First-principles data

We ran GGA-PBEsol on MgCdGa4O8 (space group F-43m) (remark: doubtful: it includes the strain energy of another functional's geometry) and found that its E_f is -2.0 eV atom⁻¹.
When MoGa (space group P2_13) is calculated with r²SCAN, the cell volume per atom is 15 Å^3/atom.
We ran GGA-PBE on In4Si3O12 (space group I-43d) and found that its E_f is -2.0 eV atom⁻¹.
When Si7C3 (space group R3m) (under biaxial strain of -0.75% in the (0001) plane) is calculated with GFN1-xTB (tight binding), the D(E) averaged from about 0.2 eV below to about 0.2 eV above EF is 0.134 states/eV per atom, the strain energy is 1.363 meV atom⁻¹ and the average in-plane normal stress (+ tensile, − compressive) is -1.788 GPa.
When SnHg2Zn2S5 (space group Imm2) is calculated with MACE-MPA-0 (machine-learned potential), the cell volume per atom is 25 Å^3/atom.
We ran SevenNet-0 (machine-learned potential) on Pt8GeSi7 (space group Pm) (under biaxial strain of +1.2% in the (001) plane) and found that its cell volume per atom is 16 Å^3/atom.
We ran GGA-PBE on HfC (space group Fm-3m) (cell parameters taken from TiC) and found that its D(E) averaged from about 0.2 eV below to about 0.2 eV above EF is 0.126 states/eV per atom, its modulus of rigidity (Hill average) is 282.0 GPa, its E_Hill is 715.6 GPa, its C11 is 1116 GPa, its C12 is 215.8 GPa and its C44 is 204.4 GPa. In experiments on unstrained HfC (B1 NaCl, Fm-3m), the shear modulus is 195 GPa (298 K). In experiments on unstrained HfC (NaCl type, Fm-3m), the Young's modulus is 424.4 GPa (298 K, sample density 11.94 g/cm3, not fully dense).
We ran PBE+D3(BJ) on In3Ga4AlSe8 (space group P3m1) (-1% uniaxial deformation along [1-100]) and found that its hole effective mass (harmonic mean over directions) is 0.217 mₑ, its strain energy is 0.632 meV atom⁻¹ and its uniaxial normal stress (compression negative) is -0.725 GPa.
When LiAg3H4F8 (space group R-3m) (at 3 GPa) is calculated with GGA-PBEsol, the unit-cell edge length a is 6.865 Å, the mass density is 4.351 g cm⁻³, the mean nearest-neighbour distance is 1.412 Å, the minimum first-shell distance around H is 1.119 Å, the first-shell H bond distance (max.) is 1.145 Å and the volume strain εV is -6.112 %.
We ran GGA-PBE on Ca2CrReO6 (space group Fm-3m) (remark: doubtful) and found that its E_f is -2.2 eV atom⁻¹.
We ran GGA-PBEsol on MnSi (space group P6_3/mmc) (wurtzite starting geometry) and found that its cell volume per atom is 16 Å^3/atom. In the lab, MnSi (P213) shows a volume of 11.82 Å³/atom (diffraction).
When CuIn2 (space group Amm2) is calculated with GGA-PBE, the calculated electronic band gap is 0.0 eV.